| formula | space group | case | theory | remark | result | observed |
|---|---|---|---|---|---|---|
| AlBa2 | I4/mmm | - | PBEsol | - | bulk modulus B_0 15 GPa | - |
| BaCaCdZn | F-43m | at the lattice parameters of BaCaZnIn | r2SCAN | - | electronic DOS in a window of about ±0.2 eV centered on the Fermi energy 0.801 states/eV per atom; mean Fermi speed 4.311 10⁵ m/s; unscreened plasma energy averaged over polarisation directions 3.866 eV; direction-averaged resistivity scaling figure of merit (ρ_0λ) 17.29 10⁻¹⁶ Ω m² | - |
| Ir3Nb | R-3m | - | r2SCAN | - | Debye temperature from elastic wave velocities 464.8 K | - |
| Y2SnN2 | I4/mmm | - | PBEsol | - | ρ(300 K) 17 μΩ-cm | - |
| MgTa2O6 | Amm2 | - | PBEsol+U | doubtful | harmonic mean of the directional hole effective masses 3.127 m_e | - |
| Ge2PdPtZr2 | P-6m2 | - | mBEEF | - | E_form -0.9 eV atom⁻¹ | - |
| N4VW3 | Pm | - | SG4 | - | electronic DOS in a window of about ±0.2 eV centered on the Fermi energy 0.572 states/eV per atom | - |
| CdMgSe2 | P-4m2 | (100)-plane biaxial strain: +1.5%, cell clamped out of plane | HISS | - | computed direct gap E_g,dir 2.599 eV | - |
| CoInSc2 | P4/mmm | (100)-plane biaxial strain: -1.5%, cell clamped out of plane | r2SCAN | - | lowest q = 0 optical phonon frequency ν_opt (minus sign if imaginary) 127.7 cm-1 | - |
| Al4Ca2S7Se | Pm | - | HSE06 | - | computed band-gap energy 4.7 eV | - |
| 33R-silicon carbide | - | -1% equibiaxial strain in (11-20) | PBEsol | without LO-TO splitting | highest Γ-point phonon frequency 964 cm-1 | unstrained SiC (3-layer polytype, F-43m): highest zone-centre phonon = 795 cm⁻¹ (Raman) |
| La2MgNZn | P4/mmm | under an applied pressure of 1.5 GPa | HSE06 | - | computed band-gap energy 0.0 eV | - |
| La3ZnGa2 | P4/mmm | - | PET-MAD-S 1.6 (machine-learned potential) | - | elastic constant C44 20.39 GPa; Poisson's ratio (Voigt–Reuss–Hill average) 0.381; longitudinal wave speed c_L in a polycrystal 3.148 km/s; polycrystalline transverse sound velocity 1.380 km/s; Debye temperature from elastic wave velocities 155.2 K | - |
| cubic calcium ferrate(IV) | - | - | PET-OMat-S (machine-learned potential) | - | lowest q = 0 optical phonon frequency ν_opt (minus sign if imaginary) 85.64 cm-1 | - |
| Pd9Ta2V | P-3m1 | - | MVS | - | electronic DOS in a window of about ±0.4 eV centered on the Fermi energy 0.839 states/eV per atom; spin polarization ratio near the Fermi energy 51.09 %; largest on-site spin moment 2.371 μ_B | - |
| SrGaAlTe2S2 | Pnc2 | - | r2SCAN+D3(BJ)-ATM | - | frequency of the highest optical mode at Γ in the computed cell 446.8 cm-1; ΔE_mix vs. P4/nbm SrGaAlTe4 and P4/nbm SrGaAlS4 52.52 meV per atom | - |